TaNiB in Cmcm, at 8 GPa by MACE-MPA-0 (machine-learned potential) => volume 10.8 Å³/atom
Ag₃Zr in Pm3̄m by TM => volume 18.6 Å³/atom
CoPdPtY₄ in P2/m by SevenNet-l3i5 (machine-learned potential) => volume 23.5 Å³/atom
bcc V by HISS => volume 12.9 Å³/atom [observed: volume 13.73 Å³/atom (diffraction)]